DFT results

orthorhombic antimony sulfobromide (Pnma) by r²SCAN+D3(BJ) => m_e* 0.42 mₑ
orthorhombic Na5LiS6 (Amm2), (001)-plane biaxial strain: -1.5% by LDA => directionally averaged hole effective mass (harmonic mean) 0.929 mₑ
hexagonal WMoSe4 (P-6m2), (0001)-plane biaxial strain: +0.8% by TASK (remark: doubtful) => m_e* 0.73 mₑ
monoclinic aluminum tantalate (C2/m) by GGA-PBE => directionally averaged hole effective mass (harmonic mean) 2.683 mₑ
orthorhombic zinc silicon nitride (Pna21), [010] axis strained uniaxially by -1.5% by GGA-PBE => computed direct band gap 3.535 eV
perovskite magnesium metagermanate (Pnma), [001] axis strained uniaxially by -1.5% by GGA-PBEsol => E_strain 2.069 meV/atom, stress along the uniaxial loading direction (positive for tension) -4.457 GPa, directionally averaged hole effective mass (harmonic mean) 1.522 mₑ
tetragonal SrFeCO2 (P4/mmm), [001] axis strained uniaxially by -3% by GGA-PBEsol (remark: doubtful) => E_strain 14.26 meV/atom
monoclinic SnSi3O8 (C2/m) by HSE06@PBE => computed energy gap 5.35 eV
Sc4AlN5 (R-3m) by GGA-PBE => lowest zone-center optical phonon frequency (negative if imaginary) 121.2 cm^-1
orthorhombic Mo2Fe (Fmmm), [001] axis strained uniaxially by +2% by vdW-DF-C09 => net spin moment 0.71 μB/atom
hexagonal BaMnGe3O9 (P-6c2) by r²SCAN => net spin moment 0.00 μB/atom
monoclinic AgMnSi3O8 (Pc) by r²SCAN => largest on-site spin moment 3.730 μ_B
hexagonal tungsten disulfide (P63/mmc), (0001) in-plane biaxial strain of +2%, no out-of-plane cell relaxation by GFN1-xTB (tight binding) => computed energy gap 1.43 eV [experimental value: unstrained WS2 (P63/mmc): band gap = 1.49 eV (scanning tunnelling spectroscopy)]
cubic diniobium carbide (Fd-3m) by GGA-PBEsol => ΔE_f -0.47 eV per atom [experimental value: Nb2C (phase not stated): formation enthalpy = -194.97 kJ/mol (298 K)]
TiO2 (P42/nmc), at 8 GPa by GGA-PBEsol (remark: doubtful) => directionally averaged hole effective mass (harmonic mean) 1.056 mₑ [experimental value: TiO2 (anatase, I41/amd) at ambient pressure: hole mass = 0.8 m_e (298 K)]
trigonal Co2VSi6 (P-3m1) by GGA-PBEsol => computed energy gap 0.00 eV
dhcp palladium by GFN1-xTB (tight binding) => bulk modulus B_0 148 GPa [experimental value: Pd (Fm-3m): bulk modulus = 195 GPa (corrected for zero-point effects)]
cubic lanthanum nitride (Fm-3m), keeping the TmN lattice by r²SCAN => average DOS within approximately ±0.2 eV of the Fermi level 0.327 states/eV per atom
Cs2PbO3 (Cmc21), at 1 GPa by TPSS => computed direct band gap 1.660 eV
tetragonal zinc selenide (P4/nmm) by r²SCAN+rVV10 => ΔE_f -0.63 eV per atom [experimental value: ZnSe (stilleite, F-43m): formation enthalpy = -163 kJ/mol]
cubic NiCu (Pm-3m) by rSCAN (remark: doubtful: it includes the strain energy of another functional's geometry) => relative total energy (P-6m2 phase taken as zero) 65.97 meV/atom
FeBrCl, isolated sheet, keeping the CuBrCl lattice by HSE => net spin moment 1.33 μB/atom
tetragonal SrMgCl4 (P4/mmm) by GGA-PBE => mass density 2.777 g/cm³, average nearest-neighbor distance ⟨d_NN⟩ 2.862 Å, unit-cell parameter a 4.719 Å, cell parameter along the c axis 6.812 Å, Cl-site bond length averaged over the 9 nearest neighbours 3.127 Å
Os2P2NCl (Pc) by LDA => computed direct band gap 0.492 eV